Compound & Space group & Case & Theory & Remark & VBM depth below vacuum [eV] & measured \\
\hline
cesium triiodide(001) surface & Pnma & 10.5 Å slab & HSE06@PBE & - & 6.56 & - \\
TiPdSi$_{2}$(010) surface & Pmc2$_{1}$ & 4.8 Å slab & DFT-PBEsol & - & 4.75 & - \\
chalcopyrite silver indium sulfide(110) surface & I$\bar{4}$2d & 6.2 Å slab & DFT-PBEsol & - & 5.84 & - \\
Al$_{2}$CS(11$\bar{2}$0) surface & R$\bar{3}$m & 9.6 Å slab & DFT-PBE & - & 4.75 & - \\
tungsten disulfide & - & atomically thin sheet & DFT (LDA) & - & 5.96 & - \\
Bi1 Ge1 Sb1 Te4 & P2$_{1}$/m, no. 11 & isolated sheet, 1 layer & DFT (LDA) & - & 5.26 & - \\
InTe & P-6m2 & sheet, 3 layers & optB86b-vdW & - & 4.97 & - \\
ordered CsMg$_{0.5}$Cd$_{0.5}$Br$_{3}$(10$\bar{1}$0) surface & P$\bar{3}$m1 & 19.7 Å slab & DFT (r2SCAN) & - & 6.11 & - \\
Cd2HgS2Se & P3m1 & (11-20) surface, 6.4 Å film & WC & - & 5.74 & - \\
CdZnSSe & P3m1 & (11-20) surface, 6.2 Å film & PW91 & - & 6.06 & - \\
wurtzite CdSe & P63mc & (10-10) surface, 7.5 Å film & WC & - & 5.75 & CdSe (P63mc): ionisation energy 6.62 eV (photoemission) \\
wurtzite indium nitride(11$\bar{2}$0) surface & P6$_{3}$mc & 9.0 Å slab & r2SCAN+D3(BJ) & - & 5.49 & - \\
LaCuOS & P4/nmm & (100) surface, 5.9 Å film & DFT (LDA) & - & 3.80 & - \\
ordered Sn$_{0.5}$Ge$_{0.5}$O$_{2}$(100) surface & Cmmm & 6.5 Å slab & PBE+D3(BJ) & - & 8.00 & - \\
Si$_{3}$H & P$\bar{3}$m1 & atomically thin sheet, 1 monolayer & WC & - & 4.58 & - \\
CdI2-type magnesium iodide & P$\bar{3}$m1 & atomically thin sheet, 4-layer & DFT (LDA) & - & 6.44 & - \\
bismuth oxysulfide(100) surface & I4/mmm & 7.6 Å slab & DFT (LDA) & - & 5.21 & - \\
boron nitride & P$\bar{6}$m2 & atomically thin sheet, 4-layer & DFT-PBEsol & doubtful & 5.94 & - \\
KNbS$_{2}$(11$\bar{2}$0) surface & P6$_{3}$/mmc & 6.8 Å slab & HSE06@PBE & doubtful: the step to a band edge, which was taken from another method's bands, may not hold here & 2.50 & - \\
silicon(001) surface & C2/m & 7.9 Å layer with hydrogen surface passivation & TPSS & - & 5.07 & - \\
α-LiSiNO(100) surface & - & 5.2 Å slab & WC & - & 5.92 & - \\
ordered In$_{0.25}$Ga$_{0.5}$Al$_{0.25}$P(010) surface & Cm & 7.9 Å slab & PBE+D3(BJ) & - & 5.47 & - \\
ordered In$_{0.75}$Ga$_{0.25}$P(11$\bar{2}$0) surface & R3m & 10.2 Å slab & DFT-PBEsol & - & 5.22 & - \\
Li2MgPb & P63/mmc & (0001) surface, 4.3 Å film & DFT-PBE & - & 2.62 & - \\